Simulation summary

crystal, symmetry, case, method, remark, calculated least direct gap [eV], experiment
cubic lanthana, -, -, revPBE, -, 3.82, "La2O3 (C-form, Ia-3): optical gap = 5.6 eV (film, onset of strong absorption, UV absorption edge)"
alpha-dysprosium(III) sulfide, -, r2SCAN-optimized structure, B3LYP, 4f levels left out, 2.01, band gap = 1.77 eV (orthorhombic)
RbSb, P2₁2₁2₁, structure relaxed with r2SCAN+rVV10, "G₀W₀@r2SCAN, plus r2SCAN's shift by spin-orbit coupling", -, 1.41, band gap = 0.88 eV
LiCu3TiS4, P-43m, -, B3LYP, -, 3.35, -
Sr-åkermanite (strontium magnesium disilicate), P4̄2₁m, r2SCAN-optimized structure, PBE0, -, 7.36, -
Rb₃Ta₂AsS₁₁, Cc, -, r2SCAN, -, 2.20, "optical gap = 2.21 eV (powder, electronic absorption spectroscopy)"
marcasite-type OsAs₂, -, r2SCAN-optimized structure, LC-ωPBE, -, 5.94, -
VOCl (vanadium(III) oxychloride), Pmmn, -, HSE06+D3, -, 3.08, band gap = 2.0 eV (bulk)
half-Heusler YNiSb, -, r2SCAN-optimized structure, r2SCAN0, -, 2.12, -
Nd2Te3, Pnma, -, revPBE, 4f levels left out, 0.06, "Nd2Te3 (Th3P4 type, I-43d): band gap = 0.6 eV"
β-gallium(II) sulfide, -, structure relaxed with r2SCAN+rVV10, PBE0, -, 3.43, smallest direct gap = 3.05 eV (hexagonal)
CuSiO3·H2O, R-3, -, r2SCAN0, -, 6.27, "band gap = 3.8 eV (rhombohedral dioptase, hexahydrate, powder, 300 K, UV-VIS reflectance)"